[HSE] Cu2CdSnSe3Te in Cm, Ni replacing Cu (Ni_Cu), 25% Ni: net spin moment of the cell = 1 μB, largest spin moment on one atom = 0.951 μB
[PET-OMat-S (machine-learned potential)] Ca-Mg-Y compound Ca5Mg4Y in P4/mmm: elastic constant C44 = 23.02 GPa, Poisson's ratio (Hill average) = 0.287, longitudinal speed of sound in a polycrystal = 4.537 km/s, transverse speed of sound in a polycrystal = 2.480 km/s, elastic Debye temperature = 258.4 K
[HSEsol] cadmium mercury telluride (CdHg6Te7) in Cm: calculated gap between filled and empty levels = 0.093 eV
[GGA-PBEsol] Sc4TeSe3 in Pm-3m: density of states within about 0.4 eV of the Fermi level = 0.647 states/eV per atom
[r²SCAN] Ca3Fe3Si2SbO14 in P321 (remark: not the ground state): lattice constant a = 8.127 Å, lattice constant c = 5.068 Å; vs expt.: a = 8.112, c = 5.057 Å (langasite, 300 K, x-ray powder diffraction)
[EAM (force field)] Ta-Pd compound Ta5Pd in Cmmm: shear modulus (Hill average) = 60.82 GPa, Young's modulus (Hill average) = 164.3 GPa, Poisson's ratio (Hill average) = 0.351, longitudinal speed of sound in a polycrystal = 4.118 km/s, transverse speed of sound in a polycrystal = 1.973 km/s, elastic Debye temperature = 252.5 K
[HSE] Eu2O2S(11-20) surface in P-3m1, 5.8 Å film (remark: doubtful): electron affinity = 3.32 eV
[GGA-PBEsol] Mg-Sc-Pd compound MgSc3Pd2 in P4/mmm: formation energy = -0.60 eV per atom
[r²SCAN] SrPo in Fm-3m: bulk modulus = 31 GPa
[DFT-LDA] Rh-Pt compound RhPt3 in Pm-3m: density of states within about 0.4 eV of the Fermi level = 1.539 states/eV per atom
[r2SCAN+rVV10] Y-Zn-Al compound Y2Zn2Al in P4/mbm, (100) surface, 6.9 Å film: surface energy = 1.41 J/m²
[GGA-PBEsol] Cu-Zn-Al-Ga compound Cu8Zn4Al7Ga in Fmm2: formation energy = -0.15 eV per atom